Computed values

When RuCoAl2 [Fm-3m, cubic] is calculated with DFT-PBEsol, the electronic DOS in a window of about ±0.2 eV centered on the Fermi energy is 0.601 states/eV per atom and the mean carrier speed at the Fermi energy is 4.318 10⁵ m/s.
When a Sb atom occupying a S lattice site (Sb_{S}) (3-fold site) in a sheet of bismuth sulphide (1 out of 18) is calculated with DFT (LDA), the net spin magnetic moment per cell is 1 μB and the maximum site-projected spin moment is 0.689 μB.
When L12 lanthanum tristannide is calculated with SevenNet-l3i5 (machine-learned potential), the volume is 27.9 Å^3/atom. In experiments on it, the volume is 27.34 Å³/atom (diffraction).
When an As atom occupying a Se lattice site (As_{Se}) (site 1 of 4) in Ga2Se2S [P1, triclinic] (25% As doping) is calculated with DFT (r2SCAN) (remark: doubtful: the moment doesn't fit the electron count, so bands are partly filled on this k-mesh), the net spin magnetic moment per cell is 0.515 μB and the maximum site-projected spin moment is 0.108 μB.